DFT results

Crystal; Symmetry; System; Theory; V/N [Å3/atom]; experimental value
trigonal CoCd5O6; P3m1; -; CHGNet 0.3.0 (machine-learned potential); 16.3; -
PtPdSi2; P21/m; +2.4% uniaxial strain along [001]; DFT-PBEsol; 14.8; -
HgZnTe2; P63mc; -; DFT-PBEsol; 31.1; -
Nb6Mn3Ni3C2; Imm2; -; DFT-PBE; 13.3; -
cubic KBiTi2O6; Fm-3m; -; r2SCAN+SOC; 11.8; -
orthorhombic AgBiPCl; Pmn21; -; PW91; 25.0; -
Ba2HfZrO6; P4/mmm; -; DFT-PBEsol; 14.4; -
monoclinic NbW2MoSi8; P2/m; +1.5% (010) biaxial strain; PET-MAD-S 1.6 (machine-learned potential); 13.9; -
monoclinic Ti4W3IrSi8; Pm; -; DFT (LDA); 13.9; -
C15 ScAl2; Fd-3m; at 9 GPa; PET-OMat-S (machine-learned potential); 16.7; -
trigonal GaAl2P3; P3m1; -; PET-OMat-S (machine-learned potential); 20.9; -
tetragonal Ag3In4; I4/mmm; -3% (001) biaxial strain; DFT (LDA); 19.3; -
orthorhombic NiO; Cmc21; -; DFT-PBE; 10.9; NiO (Fm-3m): volume = 9.08 Å³/atom (diffraction)
SnGeO4; Cmmm; +0.75% uniaxial strain along [010]; DFT-PBE; 11.2; -
EuSn3; P4/mmm; -; DFT-r2SCAN; 26.7; -
InSc2N3; Immm; -; DFT (LDA); 11.4; -